Computed values

* Pt2Th (space group Fd-3m, cubic), strontium replacing thorium, substituted fraction x = 1/8: DFT (PBEsol) energy of substitution 0.31 eV
* ZrTiCoSi2 (space group I-4m2), (100) surface, 7.5 Å film: PET-OMat-S (machine-learned potential) surface energy σ 1.86 J/m^2
* SnTiS4 (space group Imma, orthorhombic): PET-OMat-S (machine-learned potential) (remark: without LO-TO splitting) maximum zone-center phonon frequency (no LO-TO splitting) 336 cm-1
* ordered CdSe0.2Te0.8 (space group R3m, rhombohedral): DFT (PBEsol) elastic Debye temperature θD 165.7 K
* (10-10) Zr3C2N surface (space group P-31m, trigonal), thickness t = 14.6 Å: DFT (PBE) work function φ 2.40 eV
* ordered Hf0.5Ti0.5Si2 (space group F222, orthorhombic), zirconium replacing hafnium, substituted fraction x = 1/6: DFT (PBEsol) density of states N(E) averaged over approximately EF ± 0.4 eV 0.353 states/eV per atom
* GeSi3 (space group P-4m2), neutral Ge vacancy, 64-atom cell: DFT (PBE) (remark: doubtful) net spin magnetic moment per cell 0.228 μ_B, maximum atom-resolved spin moment 0.012 μ_B
* PbSiGe2 (space group P-4m2, tetragonal): DFT (PBEsol) density of states N(E) averaged over approximately EF ± 0.4 eV 0.119 states/eV per atom
* ZrGeO4 (space group I41/a), (001) surface, 10.5 Å film: HSE06@PBE calculated direct gap Eg,dir 5.976 eV
* ordered Sc0.5Al0.5N (space group R-3m, rhombohedral), +2% biaxial strain in the (0001) plane ({111} of the parent cubic lattice): DFT (PBE) calculated widest DOS gap near the Fermi level EF 0.490 eV, calculated highest occupied to lowest unoccupied eigenvalue gap 0.490 eV
* ZrSeTe (space group P3m1, trigonal), two-dimensional (2D) nanosheet, 2 monolayers: r²SCAN+D3(BJ) electron affinity (EA) 4.96 eV
* PdSeS (space group P213, cubic): WC density of states N(E) averaged over approximately EF ± 0.4 eV 0.551 states/eV per atom
* (001) KSbO2 surface (space group C2/c, monoclinic), thickness t = 9.2 Å: hybrid DFT (HSE06) electron affinity (EA) 2.17 eV
* (010) β-LiAsSe2 surface, thickness t = 10.8 Å: DFT (PBEsol) electron affinity (EA) 4.45 eV
* Zn2PI (space group R3m), (11-20) surface, 6.0 Å film: DFT (PBE) electron affinity (EA) 3.53 eV
* (100) ordered Hf0.5Zr0.5O2 surface (space group Pmmn, orthorhombic), thickness t = 3.6 Å: DFT (PBE) surface energy σ 0.91 J/m^2
* Ti2CN (space group R-3m), (11-20) surface, 9.0 Å film: DFT (r2SCAN) work function φ 3.56 eV
* Al8N2As4SbP (space group Fmm2): MACE-MPA-0 (machine-learned potential) volume per atom 19.6 Å^3/atom
* (11-20) Co3Ge2 surface (space group P-6m2, hexagonal), thickness t = 5.8 Å: PET-OMat-S (machine-learned potential) surface energy σ 1.37 J/m^2
* vacancy-ordered double perovskite SnCs2Cl6: rSCAN calculated electronic band gap 3.09 eV; vs experiment: optical gap 4.39 eV (powder, UV-vis absorption edge)
* InGaPAs (space group P-4m2), Cd substituting for Ga, under +1.5% of biaxial strain in the (001) plane (on the ordered crystal's own axes), 1 in 8: DFT (PBE) calculated widest DOS gap near the Fermi level EF 0.431 eV, calculated highest occupied to lowest unoccupied eigenvalue gap 0.000 eV
* CoNi3Si8 (space group Pm-3m): DFT (LDA) density of states N(E) averaged over approximately EF ± 0.4 eV 0.215 states/eV per atom
* ordered In1.5Al0.5O3 (space group R3, rhombohedral), neutral aluminum vacancy defect, 40-atom simulation cell, with respect to the elemental phases: vdW-DF-C09 (remark: doubtful: it includes the strain energy of another functional's geometry) formation energy 13.08 eV
* NbV2B2C (space group P-3m1, trigonal): RPBE volume per atom 10.5 Å^3/atom